Within rSCAN, the (010) surface of PtGe2 in Pnnm (15.7 Å film) (remark: doubtful: it includes the strain energy of another functional's geometry) is found to have a γ_surf of 1.1 J/m2.
Within PBE+D3(BJ), a sheet of tantalum nickel sulfide in Cmcm (1 ML) is found to have a work function Φ of 5.5 eV.
A neutral V_Mg center (site 2 of 2) in Mg3H4O5 in P-3m1 (48-atom supercell) was studied in r2SCAN+rVV10, where its calculated largest spacing between adjacent energy levels near the Fermi level equals 4.222 eV and its calculated HOMO-LUMO gap equals 0.000 eV.
ordered Cs0.25Rb0.75O in C2 was studied in GGA-PBEsol, where its ε(0) equals 7.
A P_B center in Nb3B2 in P4/mbm (1 in every 12 substituted) was studied in GGA-PBEsol (remark: doubtful: it includes the strain energy of another functional's geometry), where its substitution energy equals -0.5 eV.
Within r²SCAN, As substituting for O (site 3 of 3) in Na14Mn2O9 in P-3 (1 in 9) is found to have a cell spin magnetic moment of 9 μ_B and a largest atomic spin magnetic moment of 3.997 μ_B.
Ni4Pd8PtCo3 in R3m was studied in GGA-PBEsol, where its crystallographic density D_x equals 11.64 g/cc, its mean distance to the closest neighbouring atom equals 2.549 Å, its lattice parameter a equals 2.660 Å, its cell length c equals 101.9 Å, its average distance from Co to its 12 nearest neighbors equals 2.625 Å and its average distance from Pt to its 12 nearest neighbors equals 2.726 Å.
Within GGA-PBEsol, a neutral Zn vacancy (4-fold site) in Zn2Sn3O8 in P63mc (26-atom cell) is found to have a mean radial displacement of the defect's first coordination shell (positive outward) of 0.101 Å and a largest displacement of a host atom of 0.138 Å.
Within PET-OMat-S (machine-learned potential), Si substituting for N (site 3 of 6) in InGaN2 in P3m1 (1 in 18) is found to have a substitution energy of 3.3 eV.
Within MS2, Ga substituting for Si (next to 1 Ge and 3 Si) in Si2CGe in P3m1 (25% Ga) is found to have a density of states N(E) averaged over approximately E_F ± 0.4 eV of 0.158 states/eV per atom.
A neutral B interstitial in Ni2B in I4/mcm (24-atom cell, Ni-rich) was studied in GGA-PBE (remark: doubtful: it includes the strain energy of another functional's geometry), where its formation energy E_f equals 3.6 eV.
rokühnite (H4FeO2Cl2) was studied in GGA-PBE (remark: doubtful), where its lattice parameter a equals 8.015 Å. As measured, H4FeO2Cl2 (C2/m) has a = 7.352, b = 8.561, c = 3.637 Å (298 K, X-ray powder diffraction, on the paper's own axes).